Sr2InTaO6 in I4/m
functional: HSE06 hybrid DFT
theoretical bandgap energy: 5.92 eV
observed: Sr2InTaO6 (P21/c): band gap = 3.84 eV (powder, diffuse reflectance)